{"compound": "Sr2LaRuO6", "space_group": "P-1", "method": "r²SCAN", "remark": "not the ground state; without LO-TO splitting", "highest-frequency Γ mode without LO–TO splitting [cm^-1]": 728}
{"compound": "Ga2In2PSb3", "space_group": "P3m1, No. 156", "system": "uniaxial strain ∥ [0001]: +1.6%, transverse dimensions constant", "method": "PET-OMAD-S (machine-learned potential)", "remark": "without LO-TO splitting", "highest-frequency Γ mode without LO–TO splitting [cm^-1]": 293}
{"compound": "InAg2Sb", "space_group": "Pmmm", "method": "GGA-PBEsol", "remark": "without LO-TO splitting", "highest-frequency Γ mode without LO–TO splitting [cm^-1]": 148}
{"compound": "ordered CdS0.6Se0.4", "space_group": "I-4m2, No. 119", "system": "uniaxially strained by -1% along [001]", "method": "r²SCAN", "remark": "without LO-TO splitting", "highest-frequency Γ mode without LO–TO splitting [cm^-1]": 279}
{"compound": "Nb5W2", "space_group": "R-3m, No. 166", "method": "MACE-MPA-0 (machine-learned potential)", "remark": "without LO-TO splitting", "highest-frequency Γ mode without LO–TO splitting [cm^-1]": 242}
{"compound": "half-Heusler PdZrGe", "method": "GGA-PBEsol", "remark": "without LO-TO splitting", "highest-frequency Γ mode without LO–TO splitting [cm^-1]": 219}
{"compound": "Sc2Ti4C3", "space_group": "C2/m", "system": "on the lattice of Zr4Sc2C3", "method": "r²SCAN", "remark": "without LO-TO splitting", "highest-frequency Γ mode without LO–TO splitting [cm^-1]": 524}
{"compound": "TaGa2AsO8", "space_group": "Cmmm, No. 65", "system": "under biaxial strain of -2.4% in the (010) plane", "method": "GGA-PBEsol", "remark": "without LO-TO splitting", "highest-frequency Γ mode without LO–TO splitting [cm^-1]": 942}
{"compound": "CuSiNS", "space_group": "P63mc, No. 186", "method": "GGA-PBEsol", "remark": "without LO-TO splitting", "highest-frequency Γ mode without LO–TO splitting [cm^-1]": 1262}
{"compound": "ZnSrBaTeO6", "space_group": "F-43m, No. 216", "method": "LDA+U", "remark": "without LO-TO splitting", "highest-frequency Γ mode without LO–TO splitting [cm^-1]": 754}
{"compound": "B2AsSb", "space_group": "P-4m2, No. 115", "system": "shear strain of +3% between the [100] and [001] directions", "method": "GGA-PBEsol", "remark": "without LO-TO splitting", "highest-frequency Γ mode without LO–TO splitting [cm^-1]": 677}
{"compound": "Cu2ZnBr4", "space_group": "I-42m", "method": "r²SCAN", "remark": "without LO-TO splitting", "highest-frequency Γ mode without LO–TO splitting [cm^-1]": 206}
{"compound": "VRu4HfN6", "space_group": "P3m1, No. 156", "method": "PET-OMat-S (machine-learned potential)", "remark": "without LO-TO splitting", "highest-frequency Γ mode without LO–TO splitting [cm^-1]": 604}
{"compound": "Nowotny–Juza lithium zinc nitride", "method": "PET-OMAD-S (machine-learned potential)", "remark": "without LO-TO splitting", "highest-frequency Γ mode without LO–TO splitting [cm^-1]": 479}
{"compound": "Bi5Y3O4", "space_group": "C2, No. 5", "system": "in the unit cell of Y3Sc5O4", "method": "GGA-PBEsol", "remark": "without LO-TO splitting", "highest-frequency Γ mode without LO–TO splitting [cm^-1]": 571}
{"compound": "beta-cristobalite silicon(IV) oxide", "space_group": "I-42d, No. 122", "system": "under biaxial strain of +4.5% in the (110) plane", "expt.": "unstrained SiO2 (rutile (stishovite), P42/mnm): highest zone-centre phonon 967 cm⁻¹ (Raman scattering)", "method": "r²SCAN", "remark": "without LO-TO splitting", "highest-frequency Γ mode without LO–TO splitting [cm^-1]": 1150}